Crystal; Symmetry; System; Functional; Remark; Result; experimental value
Fe3Co2Pt; P2/m; under biaxial strain of +1.5% in the (001) plane; PBE; -; "longest distance from Pt to its first shell of neighbours 2.713 Å; strain normal to the (001) plane -1.193 %"; -
infinite-layer CaCoO2; P4/mmm; +1% [100] uniaxial strain; PBE; -; volume 11.8 Å³ per atom; -
In2GaAlSb4; P3m1; -; PET-MAD-S 1.6 (machine-learned potential); -; lowest optical phonon at the zone centre (negative if imaginary) 31.36 cm⁻¹; -
Al2CO (aluminium monoxycarbide); R3m; -; SevenNet-l3i5 (machine-learned potential); -; energy of formation -1.15 eV per atom; -
L12 PdAu3; Pm-3m; +1.5% [001] uniaxial strain; WC; doubtful; density of states within about 0.2 eV of the Fermi level 0.319 states/eV per atom; -
HfNi4Sn; F-43m; -; PET-OMAD-S (machine-learned potential); -; volume 13.2 Å³ per atom; -
LiPF6 (lithium hexafluorophosphate); R-3; -; HSE06@PBE; -; calculated smallest direct gap 10.09 eV; -
Hf8C5; R-3m; cell parameters taken from Ti8C5; AM05; -; density of states within about 0.4 eV of the Fermi level 0.365 states/eV per atom; -
ordered SnSe0.5Te0.5; -; isolated sheet, +1% in-plane biaxial strain; PBE; doubtful: the k-points may have missed a band edge, or a crossing of bands; electron affinity 3.46 eV; -
HfZr2TiO8; Cmm2; under biaxial strain of +2.4% in the (001) plane; PET-MAD-S 1.6+D3(BJ) (machine-learned potential); -; volume 12.5 Å³ per atom; -
wurtzite mercury(II) telluride; P6_3mc; Cmc2₁ starting structure; PBE; doubtful: it includes the strain energy of another functional's geometry; energy relative to the wurtzite structure -0.01 meV/atom; -
InTe; P63/mmc; -; PBE+D3(BJ); -; "longitudinal speed of sound in a polycrystal 3.321 km/s; transverse speed of sound in a polycrystal 1.816 km/s; elastic Debye temperature 194.3 K"; InTe (I4/mcm): Debye temperature 169 K (single crystal, calorimetric, T^3 term of the specific heat)